{"compound": "alpha-CaGe₂", "system": "(101̄0) facet", "method": "r2SCAN", "work function Φ [eV]": 3.80}
{"compound": "Ca₇Ge₃O₂", "space_group": "Cmmm, no. 65", "system": "(010) facet", "method": "r2SCAN", "work function Φ [eV]": 3.08}
{"compound": "Cu₃Mg₂Os", "space_group": "R3̄m, no. 166", "system": "(022̄1) facet", "method": "r2SCAN", "work function Φ [eV]": 4.19}
{"compound": "Fe8Al3", "space_group": "R-3m", "system": "(11-20) surface", "method": "r2SCAN", "work function Φ [eV]": 4.71}
{"compound": "antiperovskite Ni3CdC", "space_group": "Pm-3m", "system": "(110) surface, no spin", "method": "r2SCAN", "work function Φ [eV]": 4.58}
{"compound": "AuCaCd", "space_group": "Pnma, no. 62", "system": "(101) facet", "method": "r2SCAN", "work function Φ [eV]": 3.13}
{"compound": "cubic Laves phase Al₂Ca", "system": "(331) facet", "method": "r2SCAN", "work function Φ [eV]": 3.21}
{"compound": "ordered Mg₁.₅Zn₀.₅Au₃", "space_group": "P2₁/m, no. 11", "system": "(010) facet", "method": "r2SCAN", "work function Φ [eV]": 4.43}
{"compound": "HfLaPt", "space_group": "P4/nmm, no. 129", "system": "(001) facet", "method": "r2SCAN", "work function Φ [eV]": 2.38}
{"compound": "InY₃", "space_group": "P6₃/mmc, no. 194", "system": "(101̄0) facet", "method": "PBEsol", "work function Φ [eV]": 3.59}
{"compound": "Ge₄Ir₃", "space_group": "C2/m, no. 12", "system": "(111̄) facet", "method": "r2SCAN", "work function Φ [eV]": 4.72}
{"compound": "MnPt₈", "space_group": "I4/mmm, no. 139", "system": "(110) facet", "method": "r2SCAN", "work function Φ [eV]": 5.55}
{"compound": "In₄Pd₂Sc", "space_group": "P4/mmm, no. 123", "system": "(001) facet", "method": "r2SCAN", "work function Φ [eV]": 4.16}
{"compound": "Pd16B3", "space_group": "C2/c", "system": "(010) surface", "method": "RPBE", "work function Φ [eV]": 4.83}
{"compound": "LaPt₂Zn₄", "space_group": "P4₂/mnm, no. 136", "system": "(201) facet", "method": "r2SCAN", "work function Φ [eV]": 3.74}
{"compound": "ZrCuSn", "space_group": "Pnma", "system": "(013) surface", "method": "r2SCAN", "work function Φ [eV]": 4.20}
{"compound": "Cd₂NiRh₃", "space_group": "R3̄m, no. 166", "system": "(011̄5) facet, spin-unpolarized", "method": "r2SCAN", "work function Φ [eV]": 4.60}
{"compound": "AuZn₄", "space_group": "I4/m, no. 87", "system": "(121) facet", "method": "r2SCAN", "work function Φ [eV]": 4.55}
{"compound": "MoN₂Zr", "space_group": "Pnma, no. 62", "system": "(103) facet", "method": "r2SCAN", "work function Φ [eV]": 3.80}
{"compound": "CdPd₃", "space_group": "I4/mmm, no. 139", "system": "(111) facet", "method": "r2SCAN", "work function Φ [eV]": 4.66}
{"compound": "Al₂GeHf", "space_group": "I4/mmm, no. 139", "system": "(112) facet", "method": "r2SCAN", "work function Φ [eV]": 4.31}
{"compound": "Tb4Rh7As6", "space_group": "Im-3m", "system": "(211) surface", "method": "r2SCAN", "work function Φ [eV]": 3.68}
{"compound": "Li₃Pt₂Y", "space_group": "P3̄m1, no. 164", "system": "(011̄1) facet", "method": "r2SCAN", "work function Φ [eV]": 3.11}
{"compound": "Ba₂Rh₂Sn", "space_group": "C2/c, no. 15", "system": "(100) facet", "method": "r2SCAN", "work function Φ [eV]": 2.29}
{"compound": "LaNbN2", "space_group": "Pnma", "system": "(001) surface", "method": "r2SCAN", "work function Φ [eV]": 3.51}
{"compound": "Nb₃Pt", "space_group": "Fm3̄m, no. 225", "system": "(110) facet", "method": "r2SCAN", "work function Φ [eV]": 4.50}
{"compound": "Al₃NiTi₂", "space_group": "P4/mmm, no. 123", "system": "(102) facet, spin-unpolarized", "method": "r2SCAN", "work function Φ [eV]": 4.28}
{"compound": "SiV₃", "space_group": "P4₂/n, no. 86", "system": "(120) facet", "method": "r2SCAN", "work function Φ [eV]": 4.30, "experiment": "SiV3 (A15 (beta-tungsten structure), Pm-3n): work function 4.4 eV ((001) face, previous measurement quoted)"}
{"compound": "Nb₂Ti", "space_group": "C2/m, no. 12", "system": "(100) facet", "method": "r2SCAN", "work function Φ [eV]": 4.38}
{"compound": "C₁₂Cd₁₁N₂₄Na", "space_group": "C2/m, no. 12", "system": "(101) facet", "method": "r2SCAN", "work function Φ [eV]": 5.35}
{"compound": "HfNi₆Si₄", "space_group": "R3̄m, no. 166", "system": "(101̄7) facet", "method": "r2SCAN", "work function Φ [eV]": 4.64}
{"compound": "WMo", "space_group": "Fd-3m", "system": "(331) surface", "method": "r2SCAN", "work function Φ [eV]": 4.31}